crystal, space group, system, lab value, functional, remark, result
NaSr₄B₃N₆, No. 229, -, -, DFT-HSE06, -, computed band gap Eg 3.1 eV
NaAg₄F₅, No. 87, "gap: HSE06, wavelength: 589, thickness: 500", -, "r²SCAN+rVV10 with independent particles and HSE06's gap, where absorption reaches 1 per μm", "by direct transitions alone, 0.15 eV above the indirect gap", optical absorption edge taken at α = 1 μm⁻¹ 1.90 eV
LaMnSi, No. 129, -, -, revTPSS, -, formation energy per atom -0.5 eV per atom
SrGe(BO3)2, R-3, -, -, DFT-r2SCAN, -, net magnetic moment μ 0.0 μB/atom
BaIn2, Imma, (121) surface, -, DFT-r2SCAN, -, work function Φ 3.1 eV
NbAg₂, No. 191, -, -, DFT-r2SCAN, -, density ρ 9.97 g cm⁻³; E_hull (compound itself excluded from the hull) 252 meV atom⁻¹; cohesive energy Ec 3.79 eV per atom; total density of states (TDOS) at EF 0.24 per eV per atom
CsLuCdTe3, Cmcm, -, -, DFT-r2SCAN, -, bulk modulus B0 20 GPa
Sc₅S₇, No. 2, -, -, DFT-r2SCAN, -, shear modulus μ 48 GPa; Young's modulus of elasticity 118 GPa
palmierite-type potassium strontium sulfate, -, -, -, DFT-r2SCAN, -, volume 14 Å³/atom
Gd₃Ni₆Ga₂, No. 229, -, -, DFT-r2SCAN, the magnetic order is undecided, largest atomic magnetic moment 7.09 μ_B; saturation magnetic polarisation Js 1.49 T; absolute spin polarisation at the Fermi level 17 %; energy change from FM to the most stable non-FM ordering 3 meV per magnetic atom
yttrium chloride, No. 12, -, -, "diffusion Monte Carlo on cohesion (with LDA's fixed nodes, against r²SCAN+rVV10)", -, DMC correction to the cohesive energy 0.00 eV per atom
ZrCr2, Cmcm, (113) surface, -, DFT-r2SCAN, -, E_surf 2.1 J/m^2
SrCaCuGe₃, No. 69, -, -, DFT-r2SCAN, -, shear modulus μ 46 GPa; Young's modulus of elasticity 109 GPa
cobalt triphosphide, No. 204, -, -, the RPA on formation and cohesion (on r²SCAN's orbitals), -, RPA cohesive energy 4.04 eV per atom
HfZrO4, P-1, -, -, DFT-HSE06, -, computed band gap Eg 5.4 eV
δ-strontium metasilicate, -, -, "SrSiO3 (C2/c): volume 14.92 Å³/atom (293 K, diffraction)", the RPA on the volume (on r²SCAN's orbitals), -, RPA atomic volume 14.08 Å³/atom
ordered In₀.₅Ga₀.₅N, No. 122, -, -, r²SCAN+rVV10, -, density ρ 6.67 g cm⁻³; E_hull (compound itself excluded from the hull) 31 meV atom⁻¹; cohesive energy Ec 4.22 eV per atom
Cs₃NbCl₈, No. 186, (112̄2) face, -, r²SCAN+rVV10, perhaps lowered by a distortion, E_surf 0.2 J/m^2
rock-salt ZrC, Fm-3m, (100) surface, ZrC (Fm-3m): mean surface energy 0.9 J/m², DFT-r2SCAN, -, E_surf 1.7 J/m^2
Pd(AsF₆)₂, No. 2, -, -, r²SCAN+rVV10, -, formation energy per atom -2.1 eV per atom
MnFeGa, No. 62, -, -, DFT-r2SCAN, -, largest atomic magnetic moment 3.39 μ_B; saturation magnetic polarisation Js 1.69 T; absolute spin polarisation at the Fermi level 26 %; energy change from FM to the most stable non-FM ordering 95 meV per magnetic atom
BaZnOSe, Cmcm, "light: lamp, lifetime: 1, gap: HSE06, bands: semilocal", -, "HSE06, with r²SCAN's spin-orbit correction", -, computed bandgap of the PV cell absorber 2.97 eV
Ga₂GeSe, No. 122, -, -, DFT-PBEsol, -, formation energy per atom -0.3 eV per atom
4H-barium manganite, -, -, -, DFT (HSE06), -, HSE06 starting-point band gap for G0W0 3.38 eV
ThRhSb, F-43m, (100) surface, -, DFT-r2SCAN, -, E_vac − E_VBM 3.5 eV
Mn₂FeMoO₆, No. 1, -, -, spin-polarised G0W0@HSE06 (with r²SCAN+U's spin-orbit coupling added), -, conduction band edge spin splitting (HSE06+G0W0 with SOC) 0.72 eV; fundamental gap from one-shot GW on top of HSE06 including spin–orbit effects 1.51 eV; E(lowest empty d) − E_CBM (G₀W₀/HSE06 + SOC) 0.00 eV
ScNiGa2, Cmcm, -, -, DFT-r2SCAN, -, computed band gap Eg 0.0 eV
Cu₃SiO₄, No. 121, -, -, r²SCAN+U, -, net magnetic moment μ 0.0 μB/atom
BaCu₂Te₂, No. 62, -, -, HSE06+D3, -, net magnetic moment μ 0.0 μB/atom
polonium dioxide, No. 225, -, -, the RPA on a second structure type (on r²SCAN's orbitals), -, relative energy ΔE of the rutile-type structure (RPA) 48 meV atom⁻¹; absolute RPA energy difference from the rutile structure 48 meV atom⁻¹
Heusler LiNi₂Ge, -, -, -, DFT-r2SCAN, the magnetic order is undecided, net magnetic moment μ 0.1 μB/atom
FeTa₂S₆, No. 8, "(010) face, ISPIN = 1", -, DFT-r2SCAN, -, E_surf 1.0 J/m^2